Computed values

* NaCaLuH6 (space group P-6), (11-20) biaxial strain, ε = +0.8%: PET-OMat-S+D3(BJ) (machine-learned potential) average volume per atom 10.5 Å^3/atom
* Nb3Mo3PbGe (space group R3): r²SCAN average volume per atom 17.0 Å^3/atom
* InGa2BP4 (space group Pm): GFN1-xTB (tight binding) average volume per atom 20.6 Å^3/atom
* Ta3Zr2Fe2 (space group C2/m), (001) biaxial strain, ε = +2.4%: HSE06 average volume per atom 17.7 Å^3/atom
* WTa6 (space group I4/mmm): r²SCAN average volume per atom 17.8 Å^3/atom
* Ti3Pt4 (space group I4/mmm): vdW-DF-cx average volume per atom 15.6 Å^3/atom
* NbV5 (space group P-3m1): PBEsol average volume per atom 13.7 Å^3/atom
* C4H12CuN2O4 (space group P21/c), at 2 GPa: HSE06+D3 average volume per atom 7.7 Å^3/atom [lab value: C4H12CuN2O4 (P21/c) at ambient pressure: volume = 8.71 Å³/atom (295 K, diffraction)]
* PdSeBr (space group C2/m): r²SCAN+rVV10 average volume per atom 24.2 Å^3/atom
* Zr5Zn2C3 (space group R-3m): PET-OMAD-S (machine-learned potential) average volume per atom 15.8 Å^3/atom
* Li4NiN2 (space group Immm): r²SCAN+rVV10 (remark: not the ground state) average volume per atom 12.2 Å^3/atom
* K3Rb3H4Br2 (space group C2): HSE06 average volume per atom 30.9 Å^3/atom
* Ta2Co (space group I4/mcm): r²SCAN average volume per atom 15.3 Å^3/atom [lab value: volume = 15.49 Å³/atom (diffraction)]
* BaCuBiS3 (space group P21/m), ε_[010] = +0.75%, uniaxial: MACE-MPA-0 (machine-learned potential) average volume per atom 26.1 Å^3/atom
* WAlO4 (space group P21/c): PBEsol average volume per atom 10.1 Å^3/atom [lab value: WAlO4 (C2/m): volume = 9.78 Å³/atom (diffraction)]
* BaPt3Si (space group P4/nmm): r²SCAN average volume per atom 19.8 Å^3/atom
* Ga2Al5P7 (space group R3m), ε_[11-20] = +1%, uniaxial: r²SCAN average volume per atom 20.5 Å^3/atom
* Ca6SnSiO2 (space group P4/mmm), +2.4% biaxial strain in the (110) plane: PBEsol average volume per atom 21.8 Å^3/atom
* triclinic CuWO4 (space group P-1), +3% uniaxial strain along [001]: r²SCAN average volume per atom 11.3 Å^3/atom [lab value: unstrained CuWO4 (P-1): volume = 11.02 Å³/atom (diffraction)]
* Pd3RuTe6 (space group Cm): PBEsol average volume per atom 23.0 Å^3/atom
* antimony triiodide (space group C2/m): r²SCAN+rVV10 average volume per atom 41.4 Å^3/atom [lab value: SbI3 (R-3): volume = 42.20 Å³/atom (diffraction)]
* MgCu2SnSe4 (space group I-4): PET-OMAD-S (machine-learned potential) average volume per atom 23.6 Å^3/atom
* Ge2Si11C (space group Imm2), at 12 GPa: PBEsol average volume per atom 16.9 Å^3/atom
* TlGa2 (space group I4/mmm): r²SCAN average volume per atom 22.8 Å^3/atom
* InGa2BSb4 (space group R3m), at 2 GPa: PBEsol average volume per atom 26.3 Å^3/atom
* Sc5Bi4S (space group I4/mmm): BEEF-vdW average volume per atom 26.1 Å^3/atom
* rock-salt tin selenide, (111) biaxial strain, ε = +0.75%: HSE06 average volume per atom 27.2 Å^3/atom [lab value: unstrained SnSe (Fm-3m): volume = 27.27 Å³/atom (diffraction)]
* TaVSi2As2 (space group P4mm), (110) biaxial strain, ε = +1.2%: PET-OMAD-S (machine-learned potential) average volume per atom 15.3 Å^3/atom
* Mn3Pt (space group Pm-3n), spins parallel: LDA (remark: doubtful) average volume per atom 11.5 Å^3/atom [lab value: Mn3Pt (Pm-3m): volume = 14.08 Å³/atom (diffraction)]
* FeBi2F8 (space group C2/m), (001) biaxial strain, ε = +1.5%: r²SCAN average volume per atom 14.8 Å^3/atom
* HFeOSe (space group Pm), -1% biaxial strain in the (010) plane: PBEsol average volume per atom 12.5 Å^3/atom
* TaIrCo2 (space group Amm2): PBEsol average volume per atom 12.7 Å^3/atom